First-principles data

Li2O (Fm-3m) | r2SCAN+rVV10 | incompressibility 89 GPa [expt.: bulk modulus 82 GPa (300 K, from elastic constants by inelastic neutron scattering)]
In3Ir2Ti3 (P-62m, #189) | r2SCAN | elastic shear modulus 74 GPa | Young's modulus 192 GPa